First-principles data

hybrid DFT (HSE06) run on RbScGeCl6 (P312) finished: lattice constant a = 6.782 Å, density = 2.387 g/cm³, mean distance to the nearest neighbour = 2.611 Å, shortest distance from Ge to its first shell of neighbours = 2.670 Å, longest distance from Ge to its first shell of neighbours = 2.670 Å
DFT (PBEsol) run on antiperovskite Ti3InC (Pm-3m) finished: lattice constant a = 4.200 Å, density = 6.062 g/cm³, mean distance to the nearest neighbour = 2.274 Å, mean distance from C to its 6 nearest neighbours = 2.100 Å; vs observed: a = 4.199 Å (perovskite)
hybrid DFT (HSE06) run on monoclinic ZnAg2SiO4 (Pc), -0.5% [001] uniaxial strain finished: lattice constant a = 5.464 Å, lattice constant b = 5.549 Å, lattice constant c = 8.770 Å, density = 5.879 g/cm³, mean distance to the nearest neighbour = 1.853 Å, shortest distance from O to its first shell of neighbours = 1.632 Å; vs observed: ZnAg2SiO4 (Pc): a = 5.42 Å (powder X-ray diffraction, on the paper's own axes)
DFT (r2SCAN) run on orthorhombic PbSr3O4 (Amm2), (100)-plane biaxial strain: +1.5% finished: lattice constant a = 5.097 Å, lattice constant b = 7.518 Å, lattice constant c = 7.424 Å, density = 6.234 g/cm³, mean distance to the nearest neighbour = 2.451 Å, shortest distance from Pb to its first shell of neighbours = 2.275 Å
r2SCAN+rVV10 run on orthorhombic BN (boron nitride) (Fmm2), 2 GPa finished: lattice constant a = 2.501 Å, lattice constant b = 6.280 Å, lattice constant c = 4.320 Å, density = 2.430 g/cm³, mean distance to the nearest neighbour = 1.441 Å, shortest distance from N to its first shell of neighbours = 1.441 Å; vs observed: BN (cubic, zincblende, F-43m) at ambient pressure: density 3.48 g/cm³ (theoretical density)
DFT (r2SCAN) run on YHfNi (P4/nmm) finished: lattice constant a = 4.494 Å, lattice constant c = 6.385 Å, density = 8.398 g/cm³, mean distance to the nearest neighbour = 2.612 Å
HSE06+D3 run on monoclinic SiBr2Cl (C2/m), 1 GPa finished: lattice constant a = 6.284 Å, lattice constant b = 11.29 Å, lattice constant c = 7.223 Å, density = 3.005 g/cm³, mean distance to the nearest neighbour = 2.109 Å, shortest distance from Cl to its first shell of neighbours = 2.028 Å
DFT (r2SCAN) run on orthorhombic Pb4GeSn3 (Cmm2), +3.6% [001] uniaxial strain finished: lattice constant a = 9.182 Å, lattice constant b = 9.319 Å, lattice constant c = 6.963 Å, density = 7.010 g/cm³, mean distance to the nearest neighbour = 2.813 Å, shortest distance from Pb to its first shell of neighbours = 2.800 Å
hybrid DFT (HSE06) run on PbSe2 (Pa-3), -1.2% biaxial strain in the (111) plane finished: lattice constant a = 7.222 Å, density = 6.443 g/cm³, mean distance to the nearest neighbour = 2.595 Å, shortest distance from Se to its first shell of neighbours = 2.353 Å, longest distance from Se to its first shell of neighbours = 2.356 Å, strain normal to the (111) plane = 1.708 %
r2SCAN+D3(BJ) run on trigonal Sb4Se4BrCl3 (P3m1) finished: lattice constant a = 7.982 Å, lattice constant c = 6.228 Å, density = 4.780 g/cm³, mean distance to the nearest neighbour = 2.797 Å, shortest distance from Sb to its first shell of neighbours = 2.735 Å, longest distance from Sb to its first shell of neighbours = 3.018 Å
DFT (r2SCAN) run on CaMgAuAl (Cmc21) finished: lattice constant a = 4.410 Å, lattice constant b = 10.44 Å, lattice constant c = 7.583 Å, density = 5.485 g/cm³, mean distance to the nearest neighbour = 2.744 Å
DFT (r2SCAN) run on tetragonal Mo7Ti (P4/mmm) finished: lattice constant a = 4.448 Å, lattice constant c = 6.309 Å, density = 9.573 g/cm³, mean distance to the nearest neighbour = 2.724 Å, shortest distance from Mo to its first shell of neighbours = 2.721 Å, longest distance from Mo to its first shell of neighbours = 2.732 Å